When Ni4LiCu in P2/m is calculated with DFT-LDA, the magnetic moment is 0.2 μB per atom. We ran PBEsol+SOC on BaLaCoO4 in I4mm, tetragonal and found that its magnetic moment is 0.4 μB per atom. We ran LDA+U on RuCoPbO6 in P312 (at 4 GPa) and found that its magnetic moment is 0.1 μB per atom. When La2FeAlO6 in I4/m (+3% biaxial strain in the (001) plane, other dimensions held) is calculated with GGA-PBEsol (remark: not the ground state; doubtful: two programs disagree under PBEsol), the magnetic moment is 0.5 μB per atom. When Mn2CoAl in F-43m, cubic (+1% [001] uniaxial strain) is calculated with mBJ, the magnetic moment is 2.0 μB per atom. As measured, unstrained Mn2CoAl (F-43m) has a saturation moment per atom of 0.4875 μB (polycrystal, 5 K, SQUID). When Mn4Rh4BiSb3 in P-43m is calculated with r²SCAN+rVV10, the magnetic moment is 1.2 μB per atom. We ran rVV10 on VSn2S5Se in P3m1, trigonal and found that its magnetic moment is 0.1 μB per atom. When LaFeF6 in Fm-3m, cubic ((110) plane strained biaxially by +1.6%, remaining dimensions unchanged) is calculated with SCAN, the magnetic moment is 0.6 μB per atom. When ErMnIr4 in F-43m, cubic is calculated with BLYP+U (remark: not the ground state), the magnetic moment is 1.3 μB per atom. We ran r²SCAN on LaY5Mo2O12 in P1 and found that its magnetic moment is 0.3 μB per atom. We ran r²SCAN+D3(BJ) on CuSiSO2 in Pmc2_1, orthorhombic (4 GPa) (remark: doubtful: the k-mesh, or the interpolation on it, may be too coarse) and found that its magnetic moment is 0.1 μB per atom. We ran BLYP on VCo2Al in Fm-3m and found that its magnetic moment is 0.5 μB per atom. Experimentally, VCo2Al (Fm-3m) has a saturation moment per atom of 0.4875 μB.